Compound	Space group	System	Method	Result	experiment
Al3BNi8	P422	-	LDA	formation energy -0.23 eV per atom	-
BaPPt	P-6m2	-	WC	calculated band-gap energy 0.00 eV	BaPPt (P213): band gap = 0 eV (a metal, no gap)
LaNiSiZn	R3m	-	PBEsol	volume per atom 18.4 A^3/atom	-
rock-salt zirconium carbide	Fm-3m	(110) in-plane biaxial strain of -3%	HSE06	calculated band-gap energy 0.00 eV	-